## Sc2GeSiO7 [#8], in the unit cell of In2GeSiO7
GGA-PBE results
remark: doubtful
reciprocal of the direction-averaged inverse hole effective mass: 2.562 m₀

## CuAgO2 [#12], (001)-plane biaxial strain: -2%
PET-OMAD-S (machine-learned potential) results
cell volume per atom: 11.7 A^3/atom
experiment: unstrained CuAgO2 (R-3m): volume 12.39 Å³/atom (diffraction)

## NbTaCN [#6]
r²SCAN results
mean density of states in a window of roughly ±0.2 eV centred on E_F: 0.516 states/eV per atom

## iridium tribromide, sheet
GGA-PBEsol results
remark: without LO-TO splitting
ω_max(Γ): 231 cm-1

## AlGa2P3 [#21]
MACE-MPA-0 (machine-learned potential) results
cell volume per atom: 20.8 A^3/atom

## Ni10ZrBa [#191], (0001)-plane biaxial strain: -2%
GGA-PBE results
strain along the (0001) plane normal: 1.449 %

## Sb2TiAlO6 [#25]
HSEsol results
computed energy band gap: 0.00 eV

## AsTe [#194], wurtzite starting geometry
r²SCAN results
cell volume per atom: 31.5 A^3/atom

## Li4AsH [I41/a], -0.75% uniaxial strain along [001]
GGA-PBEsol results
m_e*: 0.30 m₀

## InBSH4 [F-43m]
GGA-PBE results
mean density of states in a window of roughly ±0.2 eV centred on E_F: 0.130 states/eV per atom

## VTaO4 [#65], nonmagnetic calculation
TPSS results
computed energy band gap: 0.00 eV

## Ru2Ge [#194], at 4.5 gigapascals
SCAN results
total magnetic moment per atom: 0.43 Bohr magnetons per atom